{"formula": "monoclinic Al₂As₂In₂PSb", "sg": "Pm", "xc": "r²SCAN+D4", "formation enthalpy [eV atom⁻¹]": -0.4}
{"formula": "monoclinic HfLu₂O₅", "sg": "C2/c", "case": "cell parameters taken from Lu₂TiO₅", "xc": "DD-RSH-CAM", "calculated lowest direct band-gap energy E_dir [eV]": 7.953}
{"formula": "tetragonal GeMo₂", "sg": "I4/mcm", "xc": "PET-MAD-S 1.6 (machine-learned potential)", "highest phonon frequency at q = 0 for the cell used in the calculation [cm⁻¹]": 335.6}
{"formula": "monoclinic BrI₂InPb", "sg": "Cm", "xc": "r²SCAN", "formation enthalpy [eV atom⁻¹]": -0.9}
{"formula": "Ga4Se5S", "sg": "Cm", "xc": "LDA", "mixing enthalpy with respect to Cm Ga₂S₃ and Cm Ga₂Se₃ [meV atom⁻¹]": 6.129}
{"formula": "cubic IrNb₃", "sg": "Pm3̄n", "measured": "volume 16.92 Å³/atom (diffraction)", "xc": "GGA-PBEsol", "atomic volume [A^3/atom]": 17}
{"formula": "trigonal F₂O₆P₂Te", "sg": "P3̄", "xc": "mTASK", "hole effective mass (harmonic mean over directions) [m0]": 2.808}
{"formula": "Ti4AuAg", "sg": "P4/mmm", "xc": "PBEsol+DMFT", "calculated energy band gap [eV]": 0.0}
{"formula": "rhombohedral Cd₄SSeTe₂", "sg": "R3m", "case": "under biaxial strain of -0.5% in the (0001) plane", "xc": "Stillinger-Weber (force field)", "atomic volume [A^3/atom]": 30}
{"formula": "tetragonal As₂BaSc₂", "sg": "I4/mmm", "xc": "GGA-PBEsol", "lowest ω_opt(Γ) (< 0 if imaginary) [cm⁻¹]": 65.43, "ab-plane electron-phonon resistivity at 300 K [μΩ-cm]": 56.53, "phonon-limited resistivity along the c axis at 300 K [μΩ-cm]": 52.80, "electron-phonon coupling strength λ": 0.343, "electronic mean free path at T = 300 K [nm]": 3.571}
{"formula": "orthorhombic PtTa", "sg": "Pmma", "case": "ε_[001] = -2%, uniaxial", "xc": "GGA-PBEsol", "lowest ω_opt(Γ) (< 0 if imaginary) [cm⁻¹]": 68.16}
{"formula": "tetragonal CsFH₂Sr", "sg": "P4/mmm", "xc": "DD-r²SCANH+SOC", "calculated lowest direct band-gap energy E_dir [eV]": 5.454}
{"formula": "VMn3Sn2C2", "sg": "P3m1", "xc": "r²SCAN", "ρ_calc [g cm⁻³]": 7.344, "average nearest-neighbour interatomic distance [angstrom]": 2.246, "length of lattice vector a [angstrom]": 3.104, "c [angstrom]": 12.93, "mean bond length between the Sn site and its 12 nearest neighbours [angstrom]": 2.997}
{"formula": "Cd4Se3Te", "sg": "Cm", "xc": "HSE06", "calculated lowest direct band-gap energy E_dir [eV]": 1.353}
{"formula": "trigonal BeCdHgSe₃", "sg": "P3m1", "xc": "GGA-PBEsol", "remark": "without LO-TO splitting", "highest-frequency Γ mode without LO–TO splitting [cm⁻¹]": 518}
{"formula": "HfZrTa2Si2", "sg": "Fmm2", "xc": "LDA", "atomic volume [A^3/atom]": 17}